| formula | symmetry | system | lab value | method | remark | result |
|---|---|---|---|---|---|---|
| Ti₂AlC MAX phase | - | - | shear modulus = 118 GPa, Young's modulus = 277.6 GPa (polycrystal, 298 K, resonant ultrasound spectroscopy), Poisson's ratio = 0.19 | vdW-DF-cx | - | isotropic shear modulus 119 GPa; aggregate Young's modulus 279 GPa; Poisson's ratio (polycrystalline average) 0.178; C11 315 GPa; C12 65.0 GPa; C13 64.7 GPa |
| CoCO3 | R-3c | - | a = 4.658, c = 14.958 Å (calcite type (cobalticalcite), 299 K, X-ray diffraction) | PBE0 | - | lattice constant a 4.659 Å; cell length c 14.977 Å |
| monoclinic manganese tetraboride | P2₁/c | - | MnB4 (C2/m): volume = 7.33 Å³/atom (diffraction) | HSE06+D3 | - | V/N 6.9 A^3/atom |
| MgFe2O4 | Imma | - | - | vdW-DF-cx | without LO-TO splitting | highest phonon wavenumber at q = 0 (without LO–TO splitting) 623 1/cm |
| Li2O | Fm-3m | - | a = 4.628 Å (antifluorite) | PBE | - | lattice constant a 4.629 Å |
| hexagonal caesium arsenide | P6₃cm | using the r2SCAN-rVV10 relaxed structure | - | PBE0 | - | computed electronic band gap 1.27 eV |
| ZrSiO4 | I41/amd | - | C33 = 489.6 GPa (zircon), C44 = 113.3 GPa (zircon), C66 = 48.92 GPa (zircon, 293 K, resonant ultrasound spectroscopy) | revPBE+D3 | - | C33 440 GPa; C44 103 GPa; C66 46.0 GPa |
| α-Sr3(PO4)2 | R-3m | - | - | BEEF-vdW | - | isotropic shear modulus 37.0 GPa; aggregate Young's modulus 95.5 GPa; Poisson's ratio (polycrystalline average) 0.290; C11 130 GPa; C12 56.3 GPa; C13 38.9 GPa |
| orthorhombic lithium metagermanate | Cmc2₁ | - | - | PBEsol, harmonic, on the crystal relaxed again in that | - | maximum phonon frequency at Γ with the non-analytical term correction 875 1/cm |
| monoclinic cupric fluoride | P2₁/c | - | ordered moment = 0.75 μB (for Cu, at 1.9 K, by neutron diffraction, on a powder) | r2SCAN+U | - | μ_spin(Cu) 0.80 μ_B |
| monoclinic gold monoselenide | C2/m | using the r2SCAN-rVV10 relaxed structure | formation enthalpy = -8.36 kJ/mol (with 3–5% of the gold replaced by silver, at 298 K, by solid-state galvanic cells) | RPA | - | ΔEf -0.05 eV atom⁻¹ |
| rhombohedral cesium germanium tribromide | - | - | - | MS2 | - | computed minimum direct band gap 1.20 eV |